Task: estimate the TM result for ordered Mg0.25Hg0.75S (space group R3m) ([1-100] axis strained uniaxially by +2%).
Answer: cell volume per atom 25.1 Å³/atom

Task: estimate the DFT-HSE06 result for BaLaS2F (space group P4/nmm).
Answer: cell volume per atom 26.0 Å³/atom

Task: estimate the N12 result for ScAuIn5 (space group P4/mmm).
Answer: ΔH_f -0.18 eV/atom

In experiments on unstrained ScOs2 (P63/mmc), the band gap is 0 eV (a metal, no gap).
Task: estimate the DFT-r2SCAN result for ScOs2 (space group Fd-3m) (keeping the NpOs2 lattice).
Answer: theoretical band gap 0.00 eV

Task: estimate the DFT-r2SCAN result for CoNb6 (space group I4/mmm) (+0.75% uniaxial strain along [001]).
Answer: cell volume per atom 16.9 Å³/atom

Task: estimate the EAM (force field) result for Mo4Ag3 (space group Fmmm) (remark: doubtful: it relaxed to a cell whose proportions differ from the given one's by over 8%).
Answer: wavenumber of the lowest-lying optical phonon at the Brillouin zone centre (negative if imaginary) 31.00 cm-1

Task: estimate the DFT-PBEsol result for Sr2CrNbO6 (space group C2/m) (ferromagnetic).
Answer: electron band mass 0.56 m0

Task: estimate the HSE06+D3 result for WS2 (space group P-6m2).
Answer: electron band mass 0.59 m0

Task: estimate the DFT-HSE06 result for SnGeO3 (space group R-3) ([11-20] axis strained uniaxially by -1%).
Answer: theoretical band gap 2.71 eV

Task: estimate the SevenNet-0+D3(BJ) (machine-learned potential) result for CuAuAl2Te4 (space group I-4) (2 GPa).
Answer: cell volume per atom 27.3 Å³/atom

Task: estimate the LAK result for MoWIr4In2 (space group P4/mmm).
Answer: average DOS within approximately ±0.2 eV of the Fermi level 0.460 states/eV per atom

Q: What does DFT-HSE06 give for Cd3Be2Se5 (space group Imm2)?
A: The theoretical smallest direct gap is 2.172 eV.

Task: estimate the MACE-MPA-0 (machine-learned potential) result for Ba2PtNi3 (space group R-3m).
Answer: wavenumber of the lowest-lying optical phonon at the Brillouin zone centre (negative if imaginary) 45.51 cm-1

Experimentally, unstrained TiCrP (P-62m) has a = 6.4, c = 3.29 Å (diffraction).
Q: What does DFT-r2SCAN give for TiCrP (space group P-62m) ((0001) in-plane biaxial strain of +2.4%)?
A: The lattice constant a is 6.531 angstrom, the c lattice constant is 3.170 angstrom, the density is 5.565 g/cm³, the nearest-neighbor distance averaged over all atoms is 2.420 angstrom, the minimum first-shell distance around Cr is 2.298 angstrom and the first-shell Cr bond distance (max.) is 2.882 angstrom.

Task: estimate the rSCAN result for LaFCl2 (space group R3m) ([1-100] axis strained uniaxially by +1.5%) (remark: doubtful: the result may owe much to the strain of another method's geometry).
Answer: reciprocal of the direction-averaged inverse hole effective mass 1.335 m0

Q: What does optPBE-vdW give for a freestanding sheet of ordered Hf0.8Zr0.2Se2 (strained +1.5% along both in-plane axes) (remark: doubtful)?
A: The electron band mass is 0.41 m0.